DFT results

nickel monotelluride (NiTe) in R-3m, No. 166 / HSE06+D3(BJ) (remark: without LO-TO splitting) / top optical phonon 256 cm⁻¹
Pb2RbCsCl6 in Pmn2_1, No. 31 / PBEsol (remark: without LO-TO splitting) / top optical phonon 220 cm⁻¹
Pt2Al in I4/mmm / MACE-MPA-0 (machine-learned potential) (remark: without LO-TO splitting) / top optical phonon 276 cm⁻¹
FeSi-type cobalt monosilicide, +3% uniaxial strain along [111] / vdW-DF2 (remark: without LO-TO splitting) / top optical phonon 388 cm⁻¹ [experiment: unstrained CoSi (P213): highest zone-centre phonon 420 cm⁻¹ (single crystal, infrared reflectivity)]
Ni2W in Immm, No. 71, +1% biaxial strain in the (001) plane / PBEsol (remark: without LO-TO splitting) / top optical phonon 272 cm⁻¹
AuCs3Br2 in I4/mmm, No. 139 / HSE06 (remark: without LO-TO splitting) / top optical phonon 71 cm⁻¹
CaAs2S3O in Cm / SevenNet-l3i5 (machine-learned potential) (remark: without LO-TO splitting) / top optical phonon 641 cm⁻¹
CaF2-type cobalt disilicide / MACE-MPA-0 (machine-learned potential) (remark: without LO-TO splitting) / top optical phonon 316 cm⁻¹
W3ZrS7Se in P3m1, No. 156 / r2SCAN+rVV10 (remark: without LO-TO splitting) / top optical phonon 403 cm⁻¹
lanthanum sulfoiodide (LaSI) in R-3m, No. 166 / rev-vdW-DF2 (remark: without LO-TO splitting) / top optical phonon 256 cm⁻¹
SrNa2AsF in P4/mmm, No. 123 / PET-MAD-S 1.6 (machine-learned potential) (remark: without LO-TO splitting) / top optical phonon 298 cm⁻¹
AgAu4Ni in P4/mmm, No. 123, +1.5% shear strain between [100] and [001] / r2SCAN (remark: without LO-TO splitting) / top optical phonon 211 cm⁻¹